DFT results

[BEEF-vdW] fluorite-type platinum dialuminide in Fm-3m, No. 225, uniaxial strain ∥ [111]: -1%: atomic volume = 17.6 A^3/atom; vs measured: unstrained PtAl2 (Fm-3m): volume 17.20 Å³/atom (diffraction)
[OFR2] MnFe15 in Pm-3m, No. 221 (remark: doubtful: it includes the strain energy of another functional's geometry): ΔEf = 0.01 eV atom⁻¹
[HSEsol] C4Cl6Ge2O4Ru in P21/c, at 3 GPa: theoretical minimum vertical band gap = 4.349 eV
[r2SCAN] Sn3SiC in Ima2, No. 46 (remark: doubtful): density of states within about 0.2 eV of the Fermi energy = 0.287 states/eV per atom
[r2SCAN] Zr4NiIrGe2Si2 in Cm, No. 8: density of states within about 0.2 eV of the Fermi energy = 0.474 states/eV per atom
[r²SCAN+D3(BJ)] hafnium disulfide in P-6m2, No. 187 (remark: doubtful: two programs disagree under rev-vdW-DF2): lattice constant c = 19.13 angstrom
[r²SCAN+SOC] Sn4C2TeSe in P-6m2, at 3 GPa: atomic volume = 19.7 A^3/atom
[GW (G0W0@HSE06)] TlGaF6 in R-3, No. 148, +3% (0001) biaxial strain, out-of-plane dimension fixed: theoretical minimum vertical band gap = 6.734 eV
[PBEsol+DMFT] VMnFe4 in F-43m, No. 216, at the lattice parameters of VMoFe4: largest persistent d-electron local moment in the paramagnet = 3.523 Bohr magnetons, largest instantaneous d-shell moment m_inst = 3.695 Bohr magnetons
[PBEsol] MoAg2 in Immm, No. 71: ΔEf = 0.60 eV atom⁻¹
[rev-vdW-DF2+SOC] GdInCl6 in C2/c: magnetization M = 0.87 μB per atom
[r²SCAN+D3(BJ)] Nb3TeS5 in P31m, No. 157: density of states within about 0.2 eV of the Fermi energy = 0.598 states/eV per atom
[HSE06] beta-CuCNS in P6_3mc, No. 186, uniaxial strain ∥ [11-20]: -3%: atomic volume = 17.7 A^3/atom; vs measured: unstrained CuCNS (Pbca): volume 16.53 Å³/atom (diffraction)
[rev-vdW-DF2+SOC] Cu2Sb-type manganese aluminum germanide in P4/nmm, No. 129: magnetization M = 0.58 μB per atom; vs measured: saturation moment per atom 0.567 μB (Cu2Sb type, spontaneous moment)
[LAK] PtCo3Si8 in Cmmm, No. 65 (remark: doubtful: it includes the strain energy of another functional's geometry): ΔEf = -0.23 eV atom⁻¹
[MACE-MPA-0 (machine-learned potential)] LaRh2O6 in P-31m, No. 162, (10-10) plane strained biaxially by -2.4%: strain energy = 9.243 meV atom⁻¹, ⟨σ∥⟩ (tension positive) = -4.513 GPa